Computed values

ClGaS (Amm2, #38) was studied in DFT-LDA (remark: doubtful: it relaxed to a cell whose proportions differ from the given one's by over 8%), where its volume equals 23 Å³/atom.
Within MS2, Cs$_{2}$HI (P4/mbm, #127) ((001) plane strained biaxially by +1%) is found to have a volume of 44 Å³/atom.
TaW7 (Immm) was studied in hybrid DFT (HSE06), where its volume equals 16 Å³/atom.
Within hybrid DFT (HSE06), K2ZrCl4Br2 (I4/m) is found to have a volume of 32 Å³/atom.
Within GAM, GeYZr (P4/nmm, #129) is found to have a volume of 23 Å³/atom.
Within DFT (PBEsol), CoPSe (cobalt phosphoselenide) (P2$_{1}$/c, #14) ((100) plane strained biaxially by +2.4%) is found to have a volume of 15 Å³/atom.
Within DFT (PBEsol), Cu$_{2}$In$_{2}$Pd$_{3}$ (R$\bar{3}$m, #166) is found to have a volume of 15 Å³/atom.
Bi$_{2}$CsFe$_{2}$ (I4/mmm, #139) was studied in DFT (r2SCAN), where its volume equals 27 Å³/atom.
Within DFT (PBEsol), CrRb$_{3}$Te$_{4}$ (I$\bar{4}$3m, #217) ((001) plane strained biaxially by -1%) is found to have a volume of 39 Å³/atom.
Within hybrid DFT (HSE06), AlAs$_{3}$In$_{3}$N (P3m1, #156) is found to have a volume of 24 Å³/atom.
PtTaTe$_{4}$ (P2/m, #10) was studied in r2SCAN+D3(BJ), where its volume equals 27 Å³/atom.
Within HSE06+D3, C$_{6}$H$_{5}$BrN$_{2}$ (P$\bar{1}$, #2) (pressurized to 2 GPa) is found to have a volume of 11 Å³/atom.
When C3H2F6O4S2 (P21) at ambient pressure is measured, the volume is 13.13 Å³/atom (294 K, diffraction). Within HSE06+D3, C$_{3}$H$_{2}$F$_{6}$O$_{4}$S$_{2}$ (P2$_{1}$, #4) (pressurized to 4 GPa) is found to have a volume of 10 Å³/atom.
Co$_{7}$Pt$_{2}$Y$_{3}$ (R$\bar{3}$m, #166) was studied in SevenNet-0 (machine-learned potential), where its volume equals 15 Å³/atom.
LaMg$_{2}$Si$_{2}$ (P4/mmm, #123) was studied in AM05, where its volume equals 21 Å³/atom.
In the lab, C10H8N2S (P-1) at ambient pressure shows a volume of 10.49 Å³/atom (120 K, diffraction). Within DFT-LDA, C$_{10}$H$_{8}$N$_{2}$S (P$\bar{1}$, #2) (pressurized to 4.5 GPa) is found to have a volume of 8 Å³/atom.